[PBE+D3(BJ)] Ca2Mg2OF6 (space group Pmmn), -2% biaxial strain in the (001) plane: electron effective mass = 0.52 m0
[r2SCAN] GaYO3 (space group R-3c): harmonic mean of the directional hole effective masses = 1.274 m0
[r2SCAN] Pd3Ag3Sn2 (space group No. 25), (100)-plane biaxial strain: -1.6%: volume = 17.0 A^3/atom
[MACE-MPA-0 (machine-learned potential)] HfZrGe2O8 (space group No. 12), ε = +1.5% along [010], all other strain components zero: elastic strain energy = 3.109 meV/atom, uniaxial stress (tension positive) = 5.741 GPa
[LDA] NaMgAs (space group No. 129), -0.5% [100] uniaxial strain: volume = 22.0 A^3/atom [lab value: unstrained NaMgAs (P4/nmm): volume = 23.26 Å³/atom (diffraction)]
[PBE] CuPt-ordered GaP0.5As0.5: volume = 22.2 A^3/atom
[CHGNet 0.3.0 (machine-learned potential)] Pd4SiGe3 (space group P21/m), at 3 GPa (remark: doubtful: it relaxed to a cell whose proportions differ from the given one's by over 8%): volume = 15.7 A^3/atom
[WC] HfSi3O8 (space group No. 5), +1.6% [001] uniaxial strain: electron effective mass = 0.77 m0
[r2SCAN] ordered Sn0.2Ge0.1Si0.7 (space group No. 160), (0001)-plane biaxial strain: +1.5%: N(E) within ~0.2 eV of E_F = 0.037 states/eV per atom, elastic strain energy = 5.494 meV/atom, average in-plane stress (tensile positive) = 2.536 GPa
[PBEsol] ordered Sn0.0625Ge0.1875Si0.75 (space group No. 160), (0001)-plane biaxial strain: +1.5%: volume = 21.8 A^3/atom
[PBEsol] AlBN2 (space group No. 156), (0001)-plane biaxial strain: -3.6%: elastic strain energy = 40.96 meV/atom, average in-plane stress (tensile positive) = -23.55 GPa
[PBE] W2CrCo3Ga2 (space group No. 224): total magnetic moment per atom = 0.25 Bohr magnetons per atom
[PBE] sphalerite-type CdSe: density ρ = 5.337 g/cm^3, mean distance to the closest neighbouring atom = 2.684 angstrom, unit-cell edge length a = 6.199 angstrom, mean distance d_avg of the 4 nearest atoms from the Se site = 2.684 angstrom [lab value: density = 5.66 g/cm³ (zinc blende), a = 6.052 Å (zincblende, 300 K)]
[PBEsol] laffittite (AgHgAsS3), (001)-plane biaxial strain: -1.5% (remark: doubtful): harmonic mean of the directional hole effective masses = 0.769 m0
[PBE] ZrSiC2 (space group P3m1): calculated minimum direct band gap = 0.369 eV
[PBEsol] La2NF2Br (space group No. 187): harmonic mean of the directional hole effective masses = 2.249 m0
[PBE+D3(BJ)] HfZrSe2Te2 (space group No. 6), ε = -2.4% along [001], all other strain components zero: N(E) within ~0.2 eV of E_F = 0.234 states/eV per atom, elastic strain energy = 4.733 meV/atom, uniaxial stress (tension positive) = -2.299 GPa
[LDA] HfNb4C2N3 (space group No. 160): N(E) within ~0.2 eV of E_F = 0.392 states/eV per atom
[r2SCAN] LaBi2FeO6 (space group No. 146), 10 GPa: total magnetic moment per atom = 0.50 Bohr magnetons per atom
[PET-OMat-S+D3(BJ) (machine-learned potential)] Bi3InSe3Te3 (space group R3m): volume = 30.0 A^3/atom
[GLLB-SC] MgVAsO6 (space group No. 8), 4.5 GPa (remark: doubtful): electron effective mass = 4.63 m0
[MS2] ordered Hf0.5Ti0.5 (space group No. 65): N(E) within ~0.2 eV of E_F = 1.785 states/eV per atom
[PBEsol] HfZrTi2Si4 (space group No. 47): E_form = -0.57 eV atom⁻¹
[PBE] WTeMo2O12 (space group P4), -2.25% biaxial strain in the (100) plane (remark: doubtful): harmonic mean of the directional hole effective masses = 1.787 m0
[PET-OMAD-S (machine-learned potential)] Sb2Te3, two-dimensional crystal, uniaxial ΔL/L_0 = +2% along the in-plane direction orthogonal to a shortest lattice vector: elastic strain energy = 0.649 meV/atom, in-plane uniaxial stress (+ tensile, − compressive) = 0.234 N/m
[LAK] MnFe2PdNi8 (space group No. 99), +1.5% [001] uniaxial strain: total magnetic moment per atom = 1.37 Bohr magnetons per atom
[PBE] ordered In0.5Ga0.5N (space group No. 123) (remark: doubtful): N(E) within ~0.2 eV of E_F = 0.099 states/eV per atom
[PBEsol] Mo6CoPt (space group No. 200): density ρ = 11.70 g/cm^3, mean distance to the closest neighbouring atom = 2.484 angstrom, unit-cell edge length a = 4.902 angstrom, mean distance d_avg of the 12 nearest atoms from the Co site = 2.729 angstrom
[PBEsol] PbAl2O4 (space group No. 40): E_form = -2.54 eV atom⁻¹
[PBEsol] Ca2PbBr6 (space group No. 164): calculated minimum direct band gap = 3.302 eV
[PBE+D3(BJ)] CuSe (space group No. 129): E_form = -0.03 eV atom⁻¹ [lab value: CuSe (α, P63/mmc): formation enthalpy = -39.5 kJ/mol (298 K)]
[MACE-MPA-0 (machine-learned potential)] RbMgScN2 (space group No. 115): E_form = -0.80 eV atom⁻¹